First-principles data

rigid-ion Morse (force field) gives Nd2NiO4 [Fmmm] (at 10 GPa) a cell volume per atom of 12.6 Å^3/atom. In experiments on Nd2NiO4 (Cmce) at ambient pressure, the volume is 13.04 Å³/atom (diffraction). LDA gives PbSiSe3 [R3m] (remark: doubtful: it includes the strain energy of another functional's geometry) a formation energy of -0.25 eV atom⁻¹. PBEsol predicts that InBAsSb [R3m] has a formation energy of 0.15 eV atom⁻¹. PBE predicts that Nd2SbO2 [I4/mmm] (-2% biaxial strain in the (110) plane) has a net magnetic moment μ of 1.21 μB per atom. LDA (VWN) predicts that CuBiBr2I2 [P2/m] (remark: doubtful: the gap is so narrow that the bands may be inverted) has a reciprocal of the direction-averaged inverse hole effective mass of 0.981 m_0. GFN1-xTB (tight binding) gives SnGeSi4 [Imm2] a Hill-averaged shear modulus G_H of 33.15 GPa and a modulus of elasticity (Hill average) of 87.14 GPa. PBE predicts that In3Al2As5 [R3m] has a cell volume per atom of 27.0 Å^3/atom. PBE+D3(BJ) predicts that tetragonal germanium disulfide [I-42d] has a reciprocal of the direction-averaged inverse hole effective mass of 0.571 m_0. PBE gives FePt2Ni [P4/mmm] (+3% biaxial strain in the (110) plane) a density of electronic states g(E) within roughly 0.2 eV on either side of the Fermi level of 0.869 states/eV per atom, a mean Fermi velocity ⟨v_F⟩ of 3.164 10⁵ m/s, a spin polarization near E_F of -56.31 %, a maximum local spin moment of 3.222 μB, a strain energy per atom of 27.98 meV atom⁻¹ and an avg. in-plane stress (+ = tension) of 10.53 GPa. rev-vdW-DF2 predicts that MnNbCl6 [P-31m] (on the lattice of MnNbBr6) has a maximum local spin moment of 4.213 μB. revPBE gives ZrTiN2 [P4/mmm] a density of electronic states g(E) within roughly 0.2 eV on either side of the Fermi level of 0.407 states/eV per atom and a mean Fermi velocity ⟨v_F⟩ of 7.454 10⁵ m/s. PET-OMat-S+D3(BJ) (machine-learned potential) gives YScGaN3 [P3m1] (-1.5% biaxial strain in the (0001) plane) a cell volume per atom of 11.4 Å^3/atom. PBEsol gives TiNbCo6 [P4/mmm] (-1.5% biaxial strain in the (001) plane) a calculated bandgap of 0.00 eV. revPBE gives manganese telluride [P63/mmc] (at 2 GPa) a calculated bandgap of 0.00 eV. In experiments on MnTe (P63/mmc) at ambient pressure, the band gap is 1.3 eV (approximate). MACE-MPA-0 (machine-learned potential) gives Sn2PbSi [R3m] (+2% uniaxial strain along [0001]) a cell volume per atom of 33.0 Å^3/atom. PBEsol predicts that octalithium plumbate [R-3] has a lowest optical-branch frequency at the BZ center (negative for an imaginary mode) of 172.9 cm⁻¹, a relative permittivity ε_r (electronic contribution, averaged over directions) of 3.696, a static refractive index n(0) averaged over directions of 1.923 and an optical birefringence (extraordinary minus ordinary) of 0.054. MACE-MPA-0 (machine-learned potential) gives MoNbN2 [P321] a Hill-averaged shear modulus G_H of 40.21 GPa, a modulus of elasticity (Hill average) of 115.7 GPa, a C11 of 367.0 GPa, a C12 of 341.0 GPa, a C13 of 233.9 GPa and a C33 of 476.9 GPa. PBE gives BaCaGa4 [Pmmm] a density of electronic states g(E) within roughly 0.2 eV on either side of the Fermi level of 0.488 states/eV per atom. PBE+U gives SrMn2O5 [C2] a cell volume per atom of 11.8 Å^3/atom. CHGNet 0.3.0+D3(BJ) (machine-learned potential) gives Ba2CaWS6 [I4/m] (+1% biaxial strain in the (100) plane) a cell volume per atom of 24.5 Å^3/atom. rev-vdW-DF2 gives h-boron nitride [P63/mmc] (at 4 GPa) a lowest optical-branch frequency at the BZ center (negative for an imaginary mode) of 54.11 cm⁻¹. PBEsol0 predicts that Cd2SnGeO6 [R3] has a calculated min. direct gap of 3.222 eV. PBE gives a sheet of SnBiSbTe4 (+3% uniaxial strain in its plane, at right angles to a shortest lattice vector) a reciprocal of the direction-averaged inverse hole effective mass of 0.382 m_0, a strain energy per atom of 4.627 meV atom⁻¹ and a uniaxial stress as force per unit width (positive for tension) of 2.053 N/m. PBEsol predicts that Ca2ZrTiO6 [P4/mmm] (on the lattice of Sr2ZrTiO6) (remark: doubtful) has a CBM effective mass of 0.68 m_0. rev-vdW-DF2 predicts that B3N2P [C2/m] has a cell volume per atom of 11.0 Å^3/atom. PBE+D3(BJ) predicts that BiAsTe2 [P3m1] (remark: doubtful) has a C44 of 46.74 GPa, a ν_H of 0.237, a longitudinal wave speed c_L in a polycrystal of 3.393 km s⁻¹, a polycrystalline transverse sound velocity of 1.992 km s⁻¹ and a Debye characteristic temperature from elastic data of 212.8 K. LDA predicts that In4AlGaSe3S3 [Cm] (-1% biaxial strain in the (001) plane) has a reciprocal of the direction-averaged inverse hole effective mass of 0.383 m_0. HSE06 predicts that a sheet of AsSbSeTe2 has a calculated bandgap of 1.03 eV. Tersoff (force field) predicts that Ge3Si11 [R3m] (-0.5% uniaxial strain along [0001]) has a cell volume per atom of 20.5 Å^3/atom. PBEsol predicts that MnFeNi2 [C2/m] (+2% uniaxial strain along [100], other dimensions held) (remark: not the ground state) has a net magnetic moment μ of 1.43 μB per atom. PBE predicts that HfSiN2O [Cm] has a cell volume per atom of 14.5 Å^3/atom. EAM (force field) predicts that MoCo2Al [P4/mmm] (remark: doubtful: it relaxed to a cell whose proportions differ from the given one's by over 8%) has a lowest optical-branch frequency at the BZ center (negative for an imaginary mode) of 169.0 cm⁻¹.